First-principles data

DFT (r2SCAN) run on Sc2Si3 in Pmma, spin-paired calculation finished: volume = 17.4 A^3/atom
DFT-PBE run on Bi3SnIrBr2 in Cm finished: volume = 35.5 A^3/atom
DFT (r2SCAN) run on FeRbS2 in C2/c finished: theoretical band gap = 1.29 eV
hybrid DFT (HSE06) run on CsCu5S3 in Pmma finished: theoretical band gap = 1.18 eV [observed: band gap 1.41 eV (UV-vis diffuse reflectance)]
DFT (r2SCAN) run on K3YIr2O9 in P63/mmc finished: maximum on-site magnetic moment = 0.96 μB, net magnetization = 0.00 T
DFT-PBE run on SnF4 in C2/c finished: density = 2.68 g/cc, ΔE vs. competing phases = 28 meV atom⁻¹, cohesive energy per atom = 3.89 eV/atom [observed: SnF4 (I4/mmm): cohesive energy 3.69 eV per atom (heats of formation); SnF4 (tetragonal, I4/mmm): density 4.78 g/cm³]
DFT (r2SCAN) run on Ir2Ac in Fd-3m finished: K0 = 172 GPa
DFT-PBE run on V4ZrN5 in R-3m, spin-paired calculation finished: enthalpy of formation = -1.06 eV/atom
DFT (r2SCAN) run on LiGaH4 in Cmcm finished: enthalpy of formation = -0.15 eV/atom
DFT (r2SCAN) run on Cs2HgTe in Fm-3m finished: volume = 45.5 A^3/atom
DFT (r2SCAN) run on Cs2Al2O9As2 in P-1 finished: r2SCAN electronic dielectric constant = 2.53
r²SCAN+rVV10 run on CrRb2F6 in C2/m finished: enthalpy of formation = -3.08 eV/atom
hybrid DFT (HSE06) run on BeSiO3 in P42/ncm finished: volume = 8.6 A^3/atom
hybrid DFT (HSE06) run on BeMgSe2 in I-42d finished: theoretical Eg (direct) = 3.65 eV, density = 3.72 g/cc, ΔE vs. competing phases = 45 meV atom⁻¹
G0W0@r²SCAN run on hexagonal SrLiPO4 finished: smallest direct energy gap from single-shot GW with r²SCAN orbitals and eigenvalues = 7.78 eV, ΔEg (direct minus fundamental, G0W0 from r²SCAN) = 0.26 eV
r²SCAN+rVV10 run on SO2 in Aea2 finished: volume = 17.0 A^3/atom [observed: volume 18.45 Å³/atom (143 K, diffraction)]
DFT (r2SCAN) run on Co2YB2 in I4/mmm finished: magnetic moment = 0.00 Bohr magnetons per atom
hybrid DFT (HSE06) run on RbAcW2O8 in I-4 finished: volume = 16.3 A^3/atom
r²SCAN+rVV10 run on Cd3La2Cl12 in P-3, spin-paired calculation finished: density = 4.21 g/cc, cohesive energy per atom = 3.67 eV/atom
DFT (r2SCAN) run on ThPt2Cu in Pnma finished: density = 15.54 g/cc, ΔE vs. competing phases = 70 meV atom⁻¹, cohesive energy per atom = 6.22 eV/atom, DOS at the Fermi level = 0.44 per eV per atom
hybrid DFT (HSE06) run on VMnLiO4 in Cmcm finished: Eg (HSE06) = 3.53 eV
r²SCAN+U+rVV10 run on K2CuMnCl6 in P4/mnc finished: magnetic moment = 0.40 Bohr magnetons per atom
r²SCAN+U run on CrO in P4_2/mmc finished: volume = 11.8 A^3/atom
DFT (r2SCAN) run on Pd2TaLi in C2/m finished: volume = 15.3 A^3/atom
DFT (r2SCAN) run on IrLaCsO6 in P312 finished: volume = 20.9 A^3/atom
r²SCAN+U run on FeVMoO7 in P-1 finished: magnetic moment = 0.00 Bohr magnetons per atom
PBE+U run on NiSeO4 in Cmcm finished: volume = 12.4 A^3/atom [observed: volume 11.58 Å³/atom (diffraction)]
DFT (r2SCAN) run on SiB4O5N2 in Imm2 finished: magnetic moment = 0.00 Bohr magnetons per atom
DFT (r2SCAN) run on InNaF4 in P3 finished: K0 = 95 GPa
r²SCAN+rVV10 run on MnBaPF in P4/nmm finished: magnetic moment = 0.00 Bohr magnetons per atom
DFT-PBE run on MoWTe4 in Pmma, compare: mixture finished: equilibrium volume V0 (GGA-PBE) = 28.09 A^3/atom, formation energy ΔEf at the Perdew–Burke–Ernzerhof level = -0.169 eV/atom
DFT-PBE run on La2CsF7 in C2/c finished: volume = 18.6 A^3/atom